How well do first-principles methods describe EuAg5In (Pnma)?

### Volume
| source | value | notes |
|---|---|---|
| r2SCAN | 20.9 Å³/atom | calculated |
| PBE+U | 21.83 Å³/atom | calculated |
| lab | 21.03 Å³/atom | 296 K, diffraction |